{"formula": "LiCuH2(110) surface", "sg": "I-42d, No. 122", "case": "film 6.0 angstroms in thickness", "xc": "GLLB-SC", "calculated smallest direct gap [eV]": 4.115}
{"formula": "rutile-type silicon dioxide(100) surface", "case": "film 19.0 angstroms in thickness", "xc": "HSE06@PBE", "calculated smallest direct gap [eV]": 6.392, "expt.": "bulk SiO2 (P42/mnm): optical gap 8.75 eV (single crystal, 290 K, optical absorption threshold)"}
{"formula": "lanthanum tantalate (LaTaO4)", "sg": "C2/c, No. 15", "case": "(010) face, film 17.1 angstroms in thickness", "xc": "PBEsol", "calculated smallest direct gap [eV]": 3.763}
{"formula": "TiPI", "sg": "P3m1", "xc": "r²SCAN", "calculated smallest direct gap [eV]": 0.914}